Computed values

Calculations on trigonal Lu₂CI₂ (P3̄m1, #164) with r2SCAN+rVV10 yield a mh* along the heaviest direction of 3.16 m_e, a VB1–VB2 splitting at the VBM of 0.00 eV, a smallest vertical gap to the next band up among states near the conduction band edge of 3.18 eV, a minimum VB1–VB2 splitting over states near the VBM of 0.00 eV and an avg. intralayer hole eff. mass of 0.45 m_e.

Calculations on monoclinic Cs₂CdP₂O₇ (C2/c, #15) with HSE06 hybrid DFT yield a theoretical band gap Eg of 5.74 eV.

Calculations on orthorhombic sodium azanide (Fddd, #70) with HSE06 hybrid DFT yield a theoretical band gap Eg of 3.42 eV.

Calculations on tetragonal LaGaSi (I4₁md, #109) with r2SCAN meta-GGA yield a ΔEf of -0.81 eV/atom.

With PET-OMAD, Reuss's bound at 300 K (on a structure that the potential relaxed and DFT didn't), we obtain for hexagonal HfZr₂S (P6̄m2, #187) a MLIP-predicted bulk modulus (Reuss average) at 300 K of 101 GPa.

In experiments on LiYO2 (phase not stated), the density is 4.12 g/cm³. With r2SCAN+rVV10, we obtain for tetragonal LiYO₂ a density ρ of 4.21 g/cm³, an energy above the convex hull of competing phases of 31 meV per atom and a cohesive energy (E_coh) of 6.09 eV/atom.

As measured, BaBiO3 (C2/m) has a volume of 16.51 Å³/atom (diffraction). Calculations on monoclinic barium bismuth oxide (C2/m, #12) with r2SCAN meta-GGA yield an atomic volume of 16.6 Å³ per atom.

Calculations on monoclinic cerium orthoniobate with r2SCAN meta-GGA yield a density ρ of 6.03 g/cm³, an energy above the convex hull of competing phases of -74 meV per atom and a cohesive energy (E_coh) of 7.01 eV/atom.

Calculations on monoclinic Na₃BP₂ (P2₁/c, #14) with HSE06 hybrid DFT yield a theoretical band gap Eg of 2.67 eV.

With HSE06, of the electrons alone, at long wavelengths, we obtain for CaBiO2Br (Cmcm) a birefringence of 0.139 and a real part of the refractive index of 2.020.

With a learned potential, harmonic, on a structure that the potential relaxed and DFT didn't, we obtain for tetragonal Mo₂Tc₃Ag₃Zn₄ (P4/mmm, #123) a frequency of the softest zone-centre optic mode with a machine-learning interatomic potential (negative when imaginary) of 48 cm^-1, a highest zone-centre mode wavenumber from an ML force field neglecting LO/TO splitting of 259 cm^-1, a lowest phonon frequency at cell-doubling wavevectors from a machine-learning potential (negative if imaginary) of 20 cm^-1, an imaginary soft-mode frequency from an ML potential (most negative value, 0 if none) of 0 cm^-1, a maximum phonon frequency (machine-learning potential) of 283 cm^-1 and an average phonon frequency from a machine-learning interatomic potential of 150 cm^-1.

In experiments on IrAsSe (pyrite-type derivative), the density is 10.97 g/cm³ (298 K, X-ray density). With r2SCAN+rVV10, we obtain for orthorhombic IrAsSe (Pmn2₁, #31) a density ρ of 10.52 g/cm³, an energy above the convex hull of competing phases of 36 meV per atom and a cohesive energy (E_coh) of 5.05 eV/atom.